| Crystal | Symmetry | Method | Remark | Wavenumber of the strongest Raman band above 50 cm⁻¹ at the HSE06 level [1/cm] | Absolute Raman efficiency of the dominant line above 50 cm⁻¹ at the HSE06 level [10⁻⁹ per cm and steradian] | HSE06 differential Raman cross section per unit volume summed over all non-LO lines above 50 cm⁻¹ [10⁻⁹ per cm and steradian] | Strongest-peak-to-total Raman area ratio A_peak/A_total (HSE06) [%] | ω_max(Γ) in HSE06 without LO-TO splitting [1/cm] | experimental value |
|---|---|---|---|---|---|---|---|---|---|
| molybdenum sulfide selenide | Pnma | HSE06+D3 | relaxed again to a volume 9% smaller than its try's | 252 | 3200.0 | 7964.8 | 40 | 467 | MoSeS (P3m1): highest zone-centre phonon 442 cm⁻¹ (film, 1 layer, 10 K, Raman) |
| ordered Mg0.5Zn0.5O | P3m1 | HSE06 | - | 139 | 12.0 | 36.8 | 32 | 548 | - |
| Zr3SnO8 | P-43m | HSE06 | - | 157 | 546.0 | 917.3 | 60 | 740 | - |